Calculated properties

Formula & Space group & Case & lab value & Functional & Remark & Result \\
\hline
Ti2Hf3SiC6 & P31m, #157 & - & - & PET-OMAD-S (machine-learned potential) & - & average volume per atom 13.1 Å^3/atom \\
InAgI4 & P2/m, #10 & nanosheet, 1L & - & PET-OMAD-S+D3(BJ) (machine-learned potential) & - & cleaving energy 0.42 J/m2 \\
tantalum pentoxide & Pbam, #55 & neutral tantalum self-interstitial, 28 atoms per supercell & - & GGA-PBEsol & - & maximum host-atom displacement 0.604 Å \\
LiAg2Ga & Fm-3m & Hg substituting for Ga, 1 in 8 & - & PET-OMAD-S (machine-learned potential) & - & energy of substitution 0.31 eV \\
NbSiC2 & P63mc, #186 & neutral silicon-on-carbon antisite defect (next to 1 Nb and 3 Si), 32 atoms per supercell & - & vdW-DF-C09 & - & electronic DOS in a window of about ±0.4 eV centered on the Fermi energy 0.366 states/eV per atom \\
MoSi2-type AlCr2 & - & (100) surface plane, 4.4 Å slab & - & GGA-PBEsol & doubtful & work function φ 4.07 eV \\
Hf2CrN3 & Fmmm & - & - & GGA-PBE & - & volumetric mass density 11.32 g/cm³; average nearest-neighbor distance ⟨dNN⟩ 2.135 Å; avg. distance from Cr to its 6 NNs 2.218 Å \\
PbCaO2 & Pmma & (100) surface, 7.4 Å film & - & GGA-PBE & - & E_vac − E_VBM 3.24 eV \\
NbCo3 & P63/mmc & (0001) surface, 6.2 Å film & - & GGA-PBEsol & - & theoretical band gap Eg 0.00 eV \\
tantalum carbide & P63mc, #186 & - & TaC (Fm-3m): formation enthalpy -144.1 kJ/mol (compiled thermochemical value) & LDA & doubtful: it includes the strain energy of another functional's geometry & formation enthalpy -0.02 eV/atom \\
NbScSe4 & P2/m, #10 & - & - & PBE+D3(BJ) & - & length of lattice vector a 5.888 Å; lattice parameter b 3.571 Å; lattice parameter c 6.320 Å; volumetric mass density 5.671 g/cm³; average nearest-neighbor distance ⟨dNN⟩ 2.592 Å; conventional unit-cell parameter β 90.49 degrees \\
GaIn3Te2Se2 & Cm, #8 & nanosheet, 1L & - & r²SCAN+D4 & doubtful & E_vac − E_VBM 5.89 eV \\